Simulation summary

Crystal, Space group, Case, experimental value, Theory, Remark, Result
Nb2V, I4/mmm, on the lattice of VMo2, -, r2SCAN meta-GGA, -, mean NN distance 2.646 Å; average of the 8 shortest interatomic distances from the Nb site 2.694 Å
GaAuTe2, I-42d, -, -, AM05, -, bulk modulus B_0 53 GPa
TiZrN2, Pmmn, -, -, optB88-vdW, doubtful: it includes the strain energy of another functional's geometry, formation energy per atom -2.1 eV atom⁻¹
SnPbMg2Se4, Pmm2, -, -, DD-r²SCANH, -, calculated band gap 1.4 eV
LaSr2NaSe4, P2/m, -, -, DFT (PBEsol), -, static dielectric constant ε_0 14
rutile GeO2, -, -, "band gap 4.68 eV (rutile, 10 K, optical absorption)", HSE06 hybrid DFT, -, calculated band gap 3.7 eV
Sn2Ge3C, P3m1, -, -, MACE-MPA-0 (machine-learned potential), -, formation energy per atom 0.4 eV atom⁻¹
Fe2Mn, Cmcm, -, -, MEAM (force field), -, frequency of the lowest Γ-point optical mode (negative values denote imaginary frequencies) 85.42 cm-1